First-principles data

At the PBE+D4 level, BaInO<sub>2</sub>I (Cmcm) shows an average volume per atom of 26.1 Å³ per atom.
At the MACE-MPA-0 (machine-learned potential) level, Sn<sub>3</sub>N<sub>4</sub> (P31c) shows an average volume per atom of 17.3 Å³ per atom.
According to r2SCAN+D3(BJ), ordered Hf<sub>0.5</sub>Ti<sub>0.5</sub>Se<sub>2</sub> (P-3m1) ([11-20] axis strained uniaxially by +2%) has an average volume per atom of 23.8 Å³ per atom.
At the optB88-vdW level, ordered GaTe<sub>0.5</sub>Se<sub>0.5</sub> (P-3m1) shows an average volume per atom of 28.4 Å³ per atom.
At the PBE level, CoIrGeSi (Pmm2) shows an average volume per atom of 13.4 Å³ per atom.
At the PBE+D3(BJ) level, ordered Hf<sub>0.25</sub>Zr<sub>0.75</sub>S<sub>0.5</sub>Se<sub>1.5</sub> (Pm) ([010] axis strained uniaxially by -1.5%) shows an average volume per atom of 23.5 Å³ per atom.
According to LDA, Tl2Ba2CuO6 (I4/mmm) (+3% biaxial strain in the (100) plane) has an average volume per atom of 15.7 Å³ per atom. As measured, unstrained Tl2Ba2CuO6 (Cmce) has a volume of 15.87 Å³/atom (diffraction).
According to TPSS, TiTaC<sub>2</sub> (P4/mmm) has an average volume per atom of 10.7 Å³ per atom.